r2SCAN gives GdRb₃O₃ (space group Cmcm, orthorhombic) a maximum local magnetic moment of 6.78 μB, a net magnetization of 0.00 T and an energy change from FM to the most stable non-FM ordering of -2 meV per magnetic atom. r2SCAN gives MgTl3 (space group Pm-3m) a formation energy of 0.0 eV atom⁻¹. r2SCAN predicts that Be₃Cu₂Y (space group P6/mmm, hexagonal) has a formation energy of -0.2 eV atom⁻¹. r2SCAN predicts that Pt₂Co₂Mn (space group C2/m, monoclinic) has a V/N of 14 Å^3/atom. r2SCAN predicts that GaLiSi (space group F4̄3m, cubic) has a V/N of 16 Å^3/atom. As measured, GaLiSi (F-43m) has a volume of 18.83 Å³/atom (diffraction). r2SCAN predicts that BiLi₃S₃ (space group R3c, rhombohedral) has a calculated density of 3.87 g/cm³ and a cohesion energy of 3.36 eV atom⁻¹. HSEsol predicts that CuSiB₆ (space group Pbcn, orthorhombic) has a calculated direct band gap of 1.95 eV, a calculated density of 3.72 g/cm³ and a formation energy with respect to competing phases of 36 meV atom⁻¹. HSEsol gives CaSrP₂Se₆ (space group P1̄, triclinic) a calculated band gap Eg of 3.1 eV. r2SCAN gives Pb₂TlLu₂ (space group P4/mbm, tetragonal) a formation energy of -0.2 eV atom⁻¹. HSE06 predicts that 2H-PbI2 (space group P-3m1) has a calculated band gap Eg of 2.9 eV. Experiment gives PbI2 (P-3m1) a band gap of 2.3 eV (hexagonal, 300 K, direct). r²SCAN+U+rVV10 gives CrI₂ (space group Pnnm, orthorhombic) a magnetic moment of 1.3 Bohr magnetons per atom. r²SCAN+rVV10 predicts that Al₂RaSe₄ (space group I422, tetragonal) has a formation energy of -1.5 eV atom⁻¹. r²SCAN+U predicts that KLiNi2O4 (space group C2/m) has a calculated band gap Eg of 0.7 eV. r2SCAN gives Li7Rh6IrB4 (space group Cmmm) a V/N of 12 Å^3/atom. HSE06 gives LiO₃ (space group Imm2, orthorhombic) a calculated direct band gap of 3.33 eV. HSE06 predicts that HfPS2 (space group P-3m1) has a calculated direct band gap of 1.53 eV.